Crystal & Space group & Case & Method & Remark & Result & measured \\
\hline
Sr$_{2}$ZrO$_{4}$ & Pbam, orthorhombic & (010) in-plane biaxial strain of +1% & rigid-ion Morse (force field) & - & volume per atom 16 Å3/atom & - \\
CuAu-I-type Ga$_{2}$SbAs & - & (100) in-plane biaxial strain of -1.6% & PBEsol & - & volume per atom 25 Å3/atom & - \\
Pd & Im-3m, cubic & - & MACE-MPA-0 (machine-learned potential) & doubtful: the cell is unstable against strain in DFT & stiffness matrix element C11 130.2 GPa; stiffness matrix element C12 148.4 GPa; stiffness matrix element C44 93.22 GPa & - \\
InGaS$_{2}$ & P-6m2, hexagonal & - & PBE+D3 & - & conduction-band effective mass 0.15 m_e & - \\
orthorhombic LaTaO$_{4}$ & - & - & PBEsol & - & enthalpy of formation -3.3 eV atom⁻¹ & - \\
RuIrCo & P3m1, trigonal & under 12 GPa & PBEsol & - & unit-cell edge length a 2.612 Å; c-axis lattice parameter 6.244 Å; ρ$_{calc}$ 15.85 g cm⁻³; mean nearest-neighbor separation 2.519 Å; smallest first-neighbour distance of cobalt 2.500 Å; distance from Co to its farthest first-shell neighbor 2.612 Å & - \\
GeSi2 & Imm2 & +1.6% biaxial strain in the (001) plane & PET-OMAD-S (machine-learned potential) & without LO-TO splitting & top zone-centre optical mode 467 cm⁻¹ & - \\
Sr$_{2}$CaMoO$_{6}$ & Fm-3m, cubic & under 3 GPa & PBE & - & volume per atom 14 Å3/atom & Sr2CaMoO6 (P21/c) at ambient pressure: volume = 13.79 Å³/atom (diffraction) \\